Simulation summary

cubic perovskite rubidium magnesium hydride by DFT (r2SCAN) → G 33.4 GPa, elastic modulus 77 GPa
Ba2Mn3As2O2 [I4/mmm] by DFT (r2SCAN) → formation energy per atom -1.64 eV per atom
(H3O)Cl3 [Cm] by r2SCAN+D4 → formation energy per atom -0.70 eV per atom
AlNbZr [P6_3/mmc] by DFT (r2SCAN) → net spin moment 0.00 μ_B/atom
Nb2FeB2H [P4/mbm] by DFT (r2SCAN) → formation energy per atom -0.55 eV per atom
HfTiN2Cl2 [P2/c] by DFT (r2SCAN) → electronic dielectric permittivity εel (r2SCAN meta-GGA) 5.76
Cl4MnNi [P2/m] by DFT (PBE) → theoretical energy band gap 0.56 eV
B4Li7Rh7 [Cmmm] by DFT (PBEsol) → net spin moment 0.00 μ_B/atom
technetium tetrabromide [I4/mmm] by r2SCAN+rVV10 → cell volume per atom 28.1 Å³ per atom; vs experiment: TcBr4 (Pbca): volume 28.38 Å³/atom (157 K, diffraction)
AlLu3O6 [Cmc2_1] by hybrid DFT (HSE06) → net spin moment 0.00 μ_B/atom
BaPt4Se6 [C2/m] by DFT (r2SCAN) → G 19 GPa, elastic modulus 50 GPa
copper tetraborate [Cmcm] by DFT (r2SCAN) → formation energy per atom -2.25 eV per atom